DFT results

ZrNbSi4 [C2/m]
functional: SevenNet-0 (machine-learned potential)
bulk modulus: 145 GPa

Ta (tantalum metal) [#229]
functional: PW91
bulk modulus: 204 GPa
lab value: bulk modulus = 196 GPa (single crystal, 298 K, ultrasonic pulse superposition)